formula, symmetry, system, method, atomic volume [Å³/atom], expt.
tetragonal niobium monophosphide, I41md, -, DFT-PBEsol, 15.5, -
tetragonal SnSi4C5, I-4m2, +1.5% (001) biaxial strain, MACE-MPA-0 (machine-learned potential), 11.7, -
Zr2TiNiSi4, Pm, -, DFT-r2SCAN, 15.4, -
trigonal InGaP2, P3m1, -2.4% (0001) biaxial strain, GFN1-xTB (tight binding), 23.3, -
B12PbSn, P4/mmm, at 12 GPa, DFT-PBE, 10.0, -
orthorhombic MgZn3O4, Pmm2, +0.75% (001) biaxial strain, DFT-PBE, 12.4, -
Hf2N2O, I4/mmm, -, SevenNet-0 (machine-learned potential), 17.4, -
tetragonal magnesium molybdate, I41/amd, -, DFT-PBEsol, 12.5, "MgMoO4 (C2/m): volume 13.23 Å³/atom (293 K, diffraction)"